First-principles data

## perovskite CaCoH3
GGA-PBE results
formation energy: -0.42 eV per atom

## CsLuSe2 [P63/mmc]
GGA-PBE results
formation energy: -1.67 eV per atom

## Mg4Ir7As6 [Im-3m]
GGA-PBE results
formation energy: -0.43 eV per atom

## EuMgSi [Pnma]
r²SCAN results
formation energy: -0.51 eV per atom

## Ag3F2 [C2/m]
HSE results
formation energy: -0.86 eV per atom

## Mn [Im-3m]
r²SCAN results
formation energy: 0.00 eV per atom
lab value: Mn (β, P4332): formation enthalpy = 2 kJ/mol (298 K)

## Fe2Co2Zn [R-3m]
r²SCAN results
formation energy: -0.08 eV per atom

## Th3Ni3Bi4 [I-43d], no spin
GGA-PBE results
formation energy: -0.66 eV per atom

## RbSrAs [Pnma]
r2SCAN+rVV10 results
formation energy: -1.00 eV per atom

## BeCr2TiO6 [R3]
r2SCAN+U results
formation energy: -2.70 eV per atom

## BeCN2 [Cmme]
r²SCAN results
formation energy: -0.45 eV per atom

## ThNF [P4/nmm]
HSE results
formation energy: -2.99 eV per atom

## Pr2Fe3Co6Si9 [I4/mmm]
r²SCAN results
formation energy: -0.51 eV per atom

## Na3Ni2AlO6 [C2/m]
r2SCAN+U results
formation energy: -1.86 eV per atom

## HoAgSe2 [P3m1]
r²SCAN results
formation energy: -1.41 eV per atom

## Ta2Ni3 [P4/mmm]
r²SCAN results
formation energy: -0.29 eV per atom

## Pb2(BO3)Br [P321]
r2SCAN+rVV10 results
formation energy: -1.79 eV per atom

## ordered KHg0.5Cd0.5P [Ibam]
r2SCAN+rVV10 results
formation energy: -0.36 eV per atom

## FeTe3I2 [Cmcm]
r²SCAN results
formation energy: 0.01 eV per atom

## Co7Se8 [P-3m1]
r²SCAN results
formation energy: -0.24 eV per atom

## Hf2RuAl3 [R-3m]
GGA-PBE results
formation energy: -0.56 eV per atom

## BaRh4O8 [C2/m]
r²SCAN results
formation energy: -1.33 eV per atom

## Li2O [P4/n]
r²SCAN results
formation energy: -1.92 eV per atom
lab value: Li2O (Fm-3m): formation enthalpy = -598 kJ/mol, or -2.066 eV/atom (298 K, Kubaschewski thermochemical tables)

## Mo2TcO8 [C2/m]
HSE06+D3 results
formation energy: -1.73 eV per atom